Computed values

Ti₄Rh₅Cu (space group P4/mmm) by optB88-vdW → density of states within about 0.4 eV of the Fermi level 0.903 states/eV per atom
MgHfTiO₅ (space group Cmc2₁) by SevenNet-0 (machine-learned potential) → formation energy -3.19 eV per atom
Cd₂Si₂Sb₃As (space group C2) by DFT (PBEsol) → bulk modulus 55 GPa
NaMgSb(001) (space group P4/nmm), 7.6 Å thick film by HSE06@PBE → calculated band gap 1.80 eV
TiMn₄Te₄ (space group I4/m) by DFT (r2SCAN) (remark: doubtful) → density of states within about 0.4 eV of the Fermi level 0.653 states/eV per atom, spin polarisation near the Fermi level -11.34 %, largest spin moment on one atom 3.443 μB
La₃AgAl₃Ge₂ (space group P31m), neutral Ge-on-Al antisite defect, 27-atom simulation cell by r2SCAN+D3(BJ)-ATM+SOC → density of states within about 0.4 eV of the Fermi level 0.401 states/eV per atom
AgHS(110) (space group Ama2), 10.8 Å thick film by DFT (PBEsol) → ionization energy 5.24 eV
FeBi2HfO6 (space group P21/c), Sn substituting for Bi, 1 in 8 by DFT (r2SCAN) → substitution energy -0.52 eV
Sr₄Mg₃Ag (space group P4/mmm) by DFT (PBEsol) (remark: without LO-TO splitting) → highest zone-center phonon 174 cm⁻¹
Fe₄Co₃, (001)-oriented slab, ~10 Å thick ({100} of the parent cubic lattice) by MS-B86bl → calculated band gap 0.00 eV
CoCu₆ (space group R3̄) by DFT (r2SCAN) → volume 11.5 Å³ per atom
ZrSSe (space group P2/m), free-standing 2D crystal, 1L by rVV10 → hole mass (harmonic mean over directions) 0.194 m_e
V2Te (space group P4/nmm), N substituting for Te, 1 in 8 by r2SCAN+D3(BJ) → substitution energy -1.50 eV
1T-platinum disulfide (space group P3̄m1) by GFN1-xTB (tight binding) (remark: doubtful: it relaxed to a cell whose proportions differ from the given one's by over 8%) → calculated gap between filled and empty levels 0.000 eV
Lu2SiO5 (space group P21/c), Ga substituting for Si, 1 in 4 by r2SCAN+rVV10 → calculated widest gap near the Fermi level 4.243 eV, calculated gap between filled and empty levels 0.527 eV; vs measured: undoped Lu2SiO5 (C2/c): optical gap = 6.6 eV (8 K)
La5AgZn4 (space group P4/mmm), (110) surface, 10.5 Å film by DFT (r2SCAN) (remark: doubtful: the cells may differ in a second way, such as a distortion that only some of them made, so their differences needn't come from the stated change) → surface energy 0.82 J/m²
titanium ditelluride (TiTe₂) (space group P6₃mc) by rVV10 (remark: doubtful) → density of states within about 0.4 eV of the Fermi level 0.548 states/eV per atom
TiIrGe(112̄0) (space group P6̄m2), 4.2 Å thick film by hybrid DFT (HSE06) → calculated band gap 0.00 eV; vs measured: bulk TiIrGe (Pnma): band gap = 0 eV (a metal, no gap)
Ge₃Si₁₁ (space group Cm), neutral Si-on-Ge antisite defect (site 3 of 3), in the silicon-rich limit, using a cell of 28 atoms by PET-MAD-S 1.6 (machine-learned potential) → formation energy 0.00 eV
Au₈In₂Ge(001) (space group Immm), 17.7 Å thick film by DFT (r2SCAN) → density of states within about 0.2 eV of the Fermi level 0.319 states/eV per atom
Pd₂Au₇ (space group P3̄1m) by HISS → density of states within about 0.4 eV of the Fermi level 0.239 states/eV per atom
La₆In₂NO (space group Fm3̄m), Zn-on-In substitution, substitution level 1/8 by DFT (r2SCAN) → density of states within about 0.4 eV of the Fermi level 0.554 states/eV per atom
Fe₂CoPt₂Ni(110) (space group P4mm), 5.6 Å thick film by DFT (r2SCAN) → work function 4.90 eV
PtGaGe(110) (space group F4̄3m), 4.2 Å thick film by DFT (r2SCAN) → surface energy 1.02 J/m²
TiAl₂ (space group Pmmn), neutral Ti-site vacancy, 24-atom simulation cell by TPSS → density of states within about 0.4 eV of the Fermi level 0.720 states/eV per atom
Zr₂Se (space group Cmcm) by GFN1-xTB (tight binding) → density of states within about 0.4 eV of the Fermi level 2.950 states/eV per atom
Y₅Au₂Sb (space group I4/mcm), In-on-Au substitution, substitution level 1/8 by DFT (r2SCAN) → lattice constant a 8.132 Å, lattice constant c 13.00 Å, mean distance from the doped site to its 9 nearest neighbours 3.132 Å, change in volume per atom 1.043 %
silver thioarsenate (Ag₃AsS₄) (space group Pmn2₁), (100) face, 3.9 Å thick film by HISS (remark: doubtful: it includes the strain energy of another functional's geometry) → surface energy 0.36 J/m²
FrCdI₃(110) (space group C2/m), 17.4 Å thick film by MS1 (remark: doubtful: it includes the strain energy of another functional's geometry) → surface energy 0.07 J/m²
L12 ScRh₃(311), 7.0 Å thick film by r2SCAN+rVV10 → surface energy 2.65 J/m²
HfTiAl₂ (space group P4/mmm), Zr-on-Hf substitution, substitution level 1/8 by PET-OMat-S (machine-learned potential) → substitution energy -0.17 eV
Co₂Pd₂Ni (space group I4mm) by DFT (PBEsol) → volume 12.2 Å³ per atom